With DFT-HSE06, we obtain for Cu2InAlSe4 in I-4 a computed electronic band gap of 1.47 eV.
Calculations on Ca3Ge in No. 221 with DFT-r2SCAN yield a computed electronic band gap of 0.00 eV.
With DFT-HSE06, we obtain for Mn6SbO12 in P-1 a computed electronic band gap of 0.80 eV.
With DFT-HSE06, we obtain for As14Ba3 in No. 14 a computed electronic band gap of 1.86 eV.
With DFT-r2SCAN, we obtain for CN2Ti6 in No. 136 a computed electronic band gap of 0.00 eV.
With DFT-HSE06, we obtain for As3Be2PSi2 in No. 5 a computed electronic band gap of 1.60 eV.
With DFT-r2SCAN, we obtain for Co2ScTi in No. 225 a computed electronic band gap of 0.00 eV.
With DFT-HSE06, we obtain for AsGaSZn in No. 160 a computed electronic band gap of 1.98 eV.
Calculations on ClCs2N3 in No. 127 with r2SCAN+rVV10 yield a computed electronic band gap of 4.32 eV.
With DFT-HSE06, we obtain for Ti8O13 in C2/m a computed electronic band gap of 0.00 eV.
Calculations on CuFeLa2O6 in No. 148 with DFT-HSE06 yield a computed electronic band gap of 1.18 eV.
With DFT-r2SCAN, we obtain for LaNiAs2 in P4/nmm a computed electronic band gap of 0.00 eV.
With DFT-HSE06, we obtain for natroxalate (C2Na2O4) a computed electronic band gap of 5.13 eV.
With DFT-HSE06, we obtain for Al2AsBi in No. 122 a computed electronic band gap of 1.40 eV.
With DFT-HSE06, we obtain for P2S2Te in No. 12 a computed electronic band gap of 1.18 eV.
Calculations on Fe21O23 in P1 with r2SCAN+U+rVV10 yield a computed electronic band gap of 1.19 eV.
Calculations on Ba3Lu2O7 in No. 139 with DFT-r2SCAN yield a computed electronic band gap of 0.00 eV.
Calculations on CaN2Ti in No. 141 with DFT-HSE06 yield a computed electronic band gap of 0.39 eV.
With DFT-r2SCAN, we obtain for Cu2O5S2Sc2Sr3 in No. 139 a computed electronic band gap of 2.26 eV. Experimentally, it has a band gap of 3.11 eV (powder, diffuse reflectance).
With DFT-r2SCAN, we obtain for Ag2F7MgSc in No. 44 a computed electronic band gap of 2.51 eV.
Calculations on H6LaNaRu in No. 216 with DFT-HSE06 yield a computed electronic band gap of 3.66 eV.
Calculations on AlSb3Zr2 in No. 115 with HSE06 with spin-orbit coupling yield a computed electronic band gap of 0.00 eV.
Calculations on DyGa4V2 in No. 139 with DFT-r2SCAN (remark: 4f levels left out) yield a computed electronic band gap of 0.00 eV.
With G0W0 with spin-orbit coupling, we obtain for Ba2O6SbSc in No. 225 a computed electronic band gap of 6.07 eV. As measured, it has a band gap of 4.2 eV (powder, diffuse reflectance).
With DFT-HSE06, we obtain for Cl4Rb2Sr in No. 55 a computed electronic band gap of 6.31 eV.
With G0W0 with spin-orbit coupling, we obtain for SrCa(O2)2 in C2 a computed electronic band gap of 6.28 eV.
With r2SCAN+rVV10, we obtain for Na2Pb3S4 in No. 12 a computed electronic band gap of 1.61 eV.
With DFT-r2SCAN, we obtain for CuHf2Pt3 in No. 99 a computed electronic band gap of 0.00 eV.
With DFT-r2SCAN, we obtain for stannite Cu2GeS4Zn a computed electronic band gap of 0.78 eV. Experimentally, it has a band gap of 2.25 eV (stannite, 300 K, direct).
Calculations on Ca2O4Zr in No. 55 with GW (G0W0@r2SCAN) yield a computed electronic band gap of 6.24 eV.
Calculations on CNTi2 in No. 123 with DFT-r2SCAN yield a computed electronic band gap of 0.00 eV.
Calculations on AsS6Sb3 in No. 26 with G0W0 with spin-orbit coupling yield a computed electronic band gap of 1.48 eV.